r2SCAN meta-GGA run on BaGe4O9 (P321, trigonal), biaxially strained by +0.8% in the (11-20) plane finished: lowest zone-centre optic mode frequency (negative when imaginary) = 50.43 cm^-1, average ε_∞ = 3.236, n_∞ (orientational average) = 1.799; vs observed: unstrained BaGe4O9 (P321): refractive index 1.797 (at 589 nm, in the basal plane, polarizing microscope)
HSE06 hybrid DFT run on CdSnSTe (I-4m2, tetragonal) (remark: doubtful: it includes the strain energy of another functional's geometry) finished: E_f = -0.33 eV atom⁻¹
r2SCAN meta-GGA run on Ir3B2 (Imma, orthorhombic), ε = -1.5% along [001], all other strain components zero finished: mean density of states in a window of roughly ±0.2 eV centred on E_F = 0.333 states/eV per atom, elastic strain energy = 5.005 meV atom⁻¹, uniaxial stress (tension positive) = -9.035 GPa
HSE06 hybrid DFT run on In5AlP5Sb (Pmm2, orthorhombic), ε_[100] = -1%, uniaxial finished: computed direct gap E_g,dir = 0.988 eV
r2SCAN meta-GGA run on Ba2Ag4Sn3Pb (P-4m2, tetragonal) finished: mean density of states in a window of roughly ±0.2 eV centred on E_F = 0.469 states/eV per atom
DFT (PBEsol) run on Ga4BN4Sb (R3m, rhombohedral) finished: cell volume per atom = 13.0 Å3/atom
WC run on KAu2PSe4 (I222, orthorhombic) (remark: doubtful: it includes the strain energy of another functional's geometry) finished: E_f = -0.30 eV atom⁻¹
r2SCAN+D3(BJ) run on ordered ZrS0.2Se1.8 (P3m1, trigonal) finished: harmonic average of the effective mass of holes over crystal directions = 0.358 m0, G_H = 24.17 GPa, VRH Young's modulus = 58.87 GPa, C11 = 120.7 GPa, C12 = 24.69 GPa